DFT results

r²SCAN predicts that ZnCuV [No. 67] has a formation energy of -0.02 eV/atom. In experiments on La2O3 (P-3m1), the bulk modulus is 102 GPa (powder, high-pressure X-ray diffraction). r²SCAN predicts that hexagonal La2O3 [No. 164] has a band gap pressure coefficient of 3.6 meV/GPa, a computed dE_g/d ln V of -0.41 eV, a computed V(∂Eg^dir/∂V) of -0.06 eV and a B of 116 GPa. r2SCAN+rVV10 shifted to the HSE06 gap gives KNaB2Cl8 [R-3] a RI (long-wavelength limit) of 1.69, an electronic contribution to the dielectric constant of 2.84, an index of refraction at 589 nm of 1.70, a long-wavelength birefringence of 0.006, a birefringence Δn at 589 nm of 0.006 and an Abbe number of 53. r²SCAN predicts that ZnMg2Ca3 [No. 123] has a N(EF) of 0.72 per eV per atom. r2SCAN+U predicts that TiKCs2F6 [No. 71] has a number of electrons in occupied 2p states per F atom of 5.7 and an occupied F 2p band centre relative to the VBM of -5.52 eV. r²SCAN gives Ga3AuCa [No. 107] a DOS at the Fermi level (SOC included) of 0.33 per eV per atom. r²SCAN predicts that Cs2PdH6 [Fm-3m] has a ΔE(VB1–VB2) of 0.00 eV. r2SCAN+rVV10 gives C26H34N4 [No. 2] an E_above_hull of 144 meV per atom, a crystal binding energy relative to isolated atoms of 4.73 eV/atom and a D_calc of 1.33 g/cm3.